Calculated properties

| Compound | Symmetry | Case | observed | Theory | Remark | Result |
|---|---|---|---|---|---|---|
| BaSn3O4 | P-62c, hexagonal | Sn-site Bi, 1 of 12 replaced | - | AK13 | - | net spin magnetisation per cell 0.995 μ_B; largest on-site spin moment 0.373 μ_B |
| In3SbSe2 | I4/mmm | neutral Se-on-Sb antisite, 30-atom cell | - | r2SCAN meta-GGA | - | mean outward displacement of first-shell atoms from the defect site -0.033 Å; largest displacement magnitude among host-lattice atoms 0.060 Å |
| RbCdSbBr3Cl3 | P1, triclinic | - | - | DFT (PBEsol) | - | ΔH_f -1.2 eV per atom |
| Mg3ZnO4 | Imm2 | (100) surface, 3.5 Å film | - | r2SCAN meta-GGA | - | electron affinity (EA) 2.5 eV |
| Hf3Rh2In3 | P-62m | Fe substituting for Rh, 1 in 6 | - | r2SCAN meta-GGA | - | N(E) within ~0.4 eV of E_F 0.432 states/eV per atom |
| Rb4Al3InGa2 | Imm2 | - | - | PET-OMat-S (machine-learned potential) | - | ΔH_f 0.0 eV per atom |
| ScAl2Si | I-4m2 | (100) surface, 7.7 Å film | - | r²SCAN+D3(BJ) | - | N(E) within ~0.2 eV of E_F 0.497 states/eV per atom |
| AgLiCdSiS4 | I-4, tetragonal | - | - | optB86b-vdW | - | ΔH_f -0.8 eV per atom |
| MoInF6 | R-3, rhombohedral | - | - | r2SCAN meta-GGA | - | calculated largest energy gap near the Fermi level 2.036 eV; calculated ε(lowest unoccupied) − ε(highest occupied) 2.036 eV |
| ordered Al4P2.5As0.5Bi | Pm, monoclinic | - | - | r2SCAN meta-GGA | - | conduction-band effective mass 0.25 m₀ |
| CaMoO4 | P4/nbm | - | - | DFT (PBEsol) | - | conduction-band effective mass 1.63 m₀ |
| MgZn4Se4S | C2 | - | - | PET-OMAD-S (machine-learned potential) | - | V/N 22 Å3/atom |
| ordered Hg0.25Zn0.75S0.25Te0.75(010) slab | Amm2, orthorhombic | 12.7 Å slab | - | HSE06 hybrid DFT | - | ionization potential 5.7 eV |
| B5As3Sb2 | C2 | (100) surface, 7.8 Å film | - | r2SCAN meta-GGA | - | ionization potential 5.3 eV |
| NbW3 | P42/mmc | neutral W-on-Nb antisite, 32-atom cell, Nb-rich | - | HSE06 hybrid DFT | doubtful: it includes the strain energy of another functional's geometry | formation enthalpy 0.1 eV |
| FeRh2Al8 | - | (001) film, about 11 Å thick (on the ordered crystal's own axes), with In for the outermost Al | - | r2SCAN meta-GGA | doubtful | net magnetization 0.1 μB per atom |
| PbSbO2Cl | Cmcm | - | volume 18.69 Å³/atom (diffraction) | AM05 | - | V/N 19 Å3/atom |
| L12 NbRu3(311) slab | - | 7.0 Å slab | - | SOGGA | doubtful: it includes the strain energy of another functional's geometry | surface energy per unit area 3.3 J/m^2 |
| ordered Cd0.5Hg0.5Se0.75Te0.25 | R3m, rhombohedral | Te-site Br, 1 of 4 replaced | - | r2SCAN meta-GGA | - | unit-cell edge length a 4.448 Å; unit-cell edge length c 43.56 Å; mean distance between the dopant and its 4 nearest neighbours 3.036 Å; volumetric strain based on volume per atom 0.961 % |
| Cd3Hg3S4Se2 | P3m1, trigonal | Se-site P (next to 4 Cd), 1 of 6 replaced | - | PET-OMat-S (machine-learned potential) | - | energy of substitution 1.9 eV |
| Lu3Sc3In2O | Fmm2, orthorhombic | - | - | DFT (PBEsol) | - | calculated E_g 0.0 eV |
| NiCo2Se4 | C2/m | (010) surface, 3.5 Å film | - | DFT (PBEsol) | - | WF 4.7 eV |
| MgScPtCu | F-43m, cubic | Pt-site Pd, 1 of 8 replaced | - | GAM | - | energy of substitution 0.4 eV |
| Pb3Se2Te(11-20) slab | P-3m1, trigonal | 8.8 Å slab | - | DFT-LDA | - | electron affinity (EA) 4.0 eV |
| orthorhombic Cu2GeSe3 | Imm2, orthorhombic | - | - | r2SCAN meta-GGA | - | N(E) within ~0.4 eV of E_F 0.172 states/eV per atom |
| RbAg3Se2 | P-3m1, trigonal | - | - | r2SCAN meta-GGA | - | ΔH_f -0.5 eV per atom |
| PdAgZnIn(110) slab | F-43m, cubic | 4.5 Å slab | - | DFT (PBEsol) | - | calculated E_g 0.0 eV |
| Ni3Fe2Cu3 | Cmmm, orthorhombic | - | - | WC | doubtful: it includes the strain energy of another functional's geometry | energy of mixing ΔE_mix (reference states: Ni3Cu5 and Ni3Fe5, both in space group Cmmm) 50.17 meV atom⁻¹ |
| Ce2Pd2Cd | P4/mbm | (100) surface, 7.7 Å film | - | DFT (PBEsol) | - | surface energy per unit area 1.4 J/m^2 |
| ScAuIn(10-10) slab | P6_3/mmc, hexagonal | 8.3 Å slab | - | DFT (PBEsol) | - | WF 3.3 eV |
| Ti4Co5Cu(110) slab | P4/mmm, tetragonal | 8.4 Å slab | - | HSEsol | - | N(E) within ~0.2 eV of E_F 0.365 states/eV per atom |
| PtFeO2 | - | film with its surfaces parallel to the (11-20) planes, ≈8-Å-thick layer with the outermost Fe substituted by Co, indices in the ordered crystal's lattice basis | - | HSE06 hybrid DFT | doubtful: the cells may be in different spin or electronic states, so their differences needn't come from the stated change | net magnetization 0.5 μB per atom |